Calculated properties

Task: estimate the r2SCAN+U result for Ca$_4$FeO$_5$ (C2/m, no. 12) (remark: the magnetic order is undecided).
Answer: maximum on-site magnetic moment 3.55 Bohr magnetons, J$_s$ 0.36 T and energy gain of the FM state over the most stable alternative spin configuration 0.0 meV per magnetic atom

Q: What does r2SCAN+rVV10 give for CsAs (P2$_1$/c, no. 14)?
A: The shear modulus is 5 GPa and the elastic modulus is 13 GPa.

Q: What does the RPA on formation and cohesion (on PBEsol's orbitals) give for Ca$_3$BN$_3$ (P4/mmm, no. 123)?
A: The RPA-calculated E$_{form}$ is -1.14 eV/atom and the cohesive energy in the random-phase approximation is 4.63 eV/atom.

Q: What does r2SCAN+U give for MgWMoO7 (R3)?
A: The mean atomic volume is 19 Å³/atom.

Task: estimate the the Hubbard-I limit (on PBEsol, with multiplets scaled to measurement) result for xenotime-type europium phosphate.
Answer: energy to transfer an electron from the filled bands into the 4f shell 3.4 eV and lanthanide valence in the Hubbard-I approximation 3

Q: What does GGA-PBE give for Ti$_2$B$_2$N (R$\bar{3}$m, no. 166)?
A: The mean atomic volume is 9 Å³/atom.

Q: What does r²SCAN give for La$_2$NiSnO$_6$ (P2$_1$/c, no. 14)?
A: The net spin moment is 0.0 Bohr magnetons per atom.

Task: estimate the r2SCAN+U result for RbCoO2 (P42/m).
Answer: maximum on-site magnetic moment 2.75 Bohr magnetons, J$_s$ 0.13 T and energy gain of the FM state over the most stable alternative spin configuration -223 meV per magnetic atom

Task: estimate the r²SCAN result for NaZnP (P4/nmm).
Answer: ρ 3.54 g/cm^3 and E$_{compound}$ − E$_{competing}$ phases 22 meV/atom

Q: What does GGA-PBE give for UFe2P2 (I4/mmm)?
A: The maximum on-site magnetic moment is 1.34 Bohr magnetons, the J$_s$ is 0.00 T, the magnitude of the spin polarisation P at the Fermi energy is 0.0 % and the energy gain of the FM state over the most stable alternative spin configuration is -27 meV per magnetic atom.

Task: estimate the r2SCANh result for Li5NbO5 (I-4).
Answer: formation energy per atom -2.4 eV/atom

Task: estimate the r²SCAN result for SrCoH$_3$ (Pm$\bar{3}$m, no. 221).
Answer: ρ 4.94 g/cm^3, E$_{compound}$ − E$_{competing}$ phases 44 meV/atom and cohesion energy 3.17 eV/atom